We ran r2SCAN on Al1 As1 P1 Tl1 (P3m1) (remark: doubtful: the gap is so narrow that the bands may be crossed or inverted) and found that its theoretical bandgap is 0.1 eV. When Cd2HgZnS4 (P3m1) (P3m1 order with 30% unlike pairs) is calculated with PBEsol, the theoretical bandgap is 0.5 eV. We ran PBE+D3(BJ) on 2H-TaS<sub>2</sub> and found that its average volume per atom is 18 Å^3/atom. As measured, it has a volume of 19.18 Å³/atom (diffraction). When ZrGe2SiS8 (C2/m) is calculated with SevenNet-0 (machine-learned potential) (remark: doubtful: it relaxed to a cell whose proportions differ from the given one's by over 8%), the G<sub>VRH</sub> is 22.48 GPa and the Young's modulus (Voigt–Reuss–Hill average) is 59.30 GPa. We ran PBEsol on NaZnF3 (Pnma) (+1.5% biaxial strain in the (001) plane) and found that its conduction-band effective mass is 0.48 mₑ. We ran r2SCAN on CdCr<sub>2</sub>S<sub>4</sub> thiospinel (spins ferromagnetic) and found that its total magnetic moment per atom is 0.9 μ_B/atom. As measured, CdCr2S4 (spinel, Fd-3m) has a saturation moment per atom of 0.793 μB (single crystal, 4.2 K, vapor transport grown). We ran r2SCAN on ZrO2 (P42/nmc) and found that its conduction-band effective mass is 0.85 mₑ. When Ge1 Sb1 (P6<sub>3</sub>/mmc) is calculated with r2SCAN (remark: doubtful: it includes the strain energy of another functional's geometry), the formation energy from the elements is 0.2 eV atom⁻¹. When ordered Si<sub>0.5</sub>Ge<sub>0.125</sub>Sn<sub>0.375</sub> (Cm) (+1% uniaxial strain along [100]) is calculated with PBEsol, the electronic density of states near the Fermi level (within about 0.2 eV) is 0.038 states/eV per atom, the energy relative to the unstrained structure is 0.771 meV atom⁻¹ and the σ (uniaxial, tension positive) is 0.999 GPa. We ran GLLB-SC on ordered In<sub>0.75</sub>Ga<sub>0.25</sub>Se<sub>0.625</sub>S<sub>0.375</sub> (P3m1) and found that its conduction-band effective mass is 0.13 mₑ. We ran r2SCAN on ordered Ta<sub>0.5</sub>Nb<sub>1.5</sub>AsBi (Pmm2) and found that its D<sub>calc</sub> is 10.50 g/cc, its mean NN distance is 2.708 angstrom, its cell length a is 3.605 angstrom, its unit-cell parameter b is 3.617 angstrom, its unit-cell edge length c is 12.46 angstrom and its average distance from the Bi site to its 6 nearest neighbors is 2.842 angstrom. We ran PBE on MnZnTiO4 (Imma) (-1.5% uniaxial strain along [001]) and found that its average volume per atom is 11 Å^3/atom. When Bi2 Mg1 (P6/mmm) is calculated with PBEsol, the theoretical bandgap is 0.0 eV. When Ta2InSnS4 (P-6m2) (-1.5% uniaxial strain along [0001]) is calculated with PBEsol, the electronic density of states near the Fermi level (within about 0.4 eV) is 0.326 states/eV per atom, the energy relative to the unstrained structure is 2.521 meV atom⁻¹ and the σ (uniaxial, tension positive) is -2.506 GPa. We ran r2SCAN on ScGaAl2As4 (P4/mmm) and found that its formation energy from the elements is -0.5 eV atom⁻¹. We ran MACE-MPA-0 (machine-learned potential) on Co1 Ni1 Pt2 Si4 (Pm) (-3% uniaxial strain along [001]) and found that its average volume per atom is 13 Å^3/atom. We ran PBE on Ca1 Cd1 La4 Se8 (I-4) and found that its theoretical lowest direct bandgap is 1.286 eV. When spinel CuRh<sub>2</sub>S<sub>4</sub> is calculated with PBE (remark: doubtful), the cell length a is 9.898 angstrom. In the lab, it shows a = 9.72 Å (spinel). We ran GFN1-xTB (tight binding) on ordered Ga<sub>0.2</sub>Al<sub>0.8</sub>P (Cm) and found that its average volume per atom is 22 Å^3/atom. When TiTa2NbC4 (P2/m) (-0.75% biaxial strain in the (001) plane) is calculated with PET-MAD-S 1.6 (machine-learned potential), the average volume per atom is 11 Å^3/atom. When InAlP2 (P3m1) (+2% biaxial strain in the (11-20) plane, other dimensions held) is calculated with PBEsol, the energy relative to the unstrained structure is 9.831 meV atom⁻¹ and the average in-plane stress (σ<sub>xx</sub> + σ<sub>yy</sub>)/2 (tensile > 0) is 3.345 GPa. We ran r2SCAN+rVV10+SOC on N5 Nb2 Zr3 (R-3m) (remark: doubtful: it includes the strain energy of another functional's geometry) and found that its formation energy from the elements is -1.7 eV atom⁻¹. We ran LDA on Sc2Ge2Te5 (P-3m1) and found that its formation energy from the elements is -0.7 eV atom⁻¹. When Mo1 Na1 O1 S1 (R3m) is calculated with PBEsol, the electronic density of states near the Fermi level (within about 0.2 eV) is 0.396 states/eV per atom and the average Fermi velocity is 4.579 10⁵ m/s. When hcp Au (P6<sub>3</sub>/mmc) is calculated with optB88-vdW, the lowest optical phonon frequency at Γ (imaginary shown as negative) is 33.31 1/cm. We ran PW91 on MgSnN2 (I-42d) and found that its conduction-band effective mass is 0.13 mₑ. When ordered AlP<sub>0.5</sub>As<sub>0.25</sub>Sb<sub>0.25</sub> (Cm) is calculated with PET-OMat-S (machine-learned potential), the formation energy from the elements is -0.4 eV atom⁻¹. When rock-salt TiN (Fm-3m) (-4.5% biaxial strain in the (001) plane) is calculated with MEAM (force field), the energy relative to the unstrained structure is 98.70 meV atom⁻¹ and the average in-plane stress (σ<sub>xx</sub> + σ<sub>yy</sub>)/2 (tensile > 0) is -41.11 GPa. We ran PBEsol on ordered Sc<sub>0.5</sub>In<sub>0.5</sub>N (P4/mmm) and found that its bulk modulus B<sub>0</sub> is 195 GPa. When TiMo2AlCo8 (P3m1) is calculated with EAM (force field) (remark: without LO-TO splitting), the highest Γ-point phonon frequency is 395 1/cm. When ordered CdAl<sub>1.5</sub>Ga<sub>0.5</sub>S<sub>4</sub> (C2) (+4.5% biaxial strain in the (010) plane) is calculated with PBEsol, the energy relative to the unstrained structure is 11.11 meV atom⁻¹ and the average in-plane stress (σ<sub>xx</sub> + σ<sub>yy</sub>)/2 (tensile > 0) is 1.783 GPa. We ran PET-MAD-S 1.6 (machine-learned potential) on parascandolaite (KMgF<sub>3</sub>) and found that its bulk modulus B<sub>0</sub> is 81 GPa. In the lab, it shows a bulk modulus of 71.2 GPa (cubic perovskite, high-pressure synchrotron powder x-ray diffraction).